argyrodite-type Ag7AsS6: calculated and measured properties

Lattice constant a. Calculations give 10.51 Å with HSE06, 10.34 Å with PBEsol, 10.59 Å with PBE0, 10.21 Å with LDA, 10.81 Å with revPBE, 10.81 Å with LAK, 10.63 Å with rVV10, 10.76 Å with BEEF-vdW, 10.52 Å with r²SCANh, 10.48 Å with rev-vdW-DF2, 10.63 Å with PBE, 10.51 Å with r²SCAN, 11.05 Å with vdW-DF2 and 10.45 Å with optB86b-vdW. Measurements give 10.475 Å (diffraction).

Volume. Calculations give 21.21 Å³/atom with PBE0, 21.43 Å³/atom with PBE, 19.76 Å³/atom with PBEsol, 20.39 Å³/atom with vdW-DF3-opt2, 20.54 Å³/atom with SCAN, 19.98 Å³/atom with PBE+D3, 20.03 Å³/atom with AM05, 20.29 Å³/atom with r²SCAN+D4, 23.16 Å³/atom with B3LYP, 19.9 Å³/atom with vdW-DF-cx, 20.73 Å³/atom with r²SCAN, 20.74 Å³/atom with HSE06, 18.99 Å³/atom with LDA and 20.07 Å³/atom with HSEsol. In the lab it is 20.52 Å³/atom (diffraction).

Density. Calculations give 5.85 g/cm³ with r²SCAN. In the lab it is 5.96 g/cm³ (billingsleyite).

Formation energy. Calculations give -0.142 eV/atom with r²SCAN-L, -0.066 eV/atom with LDA, -0.173 eV/atom with PBE0, -0.134 eV/atom with SCAN, -0.14 eV/atom with vdW-DF2, -0.151 eV/atom with r²SCAN, -0.07 eV/atom with PBEsol, -0.05 eV/atom with RPBE, -0.074 eV/atom with optB86b-vdW, -0.132 eV/atom with HSE06+D3, -0.075 eV/atom with PBE, -0.079 eV/atom with rVV10, -0.163 eV/atom with HSE06 and -0.243 eV/atom with LAK. Measurements give -201 kJ/mol, or -0.149 eV per atom (formation enthalpy, by electromotive force measurements).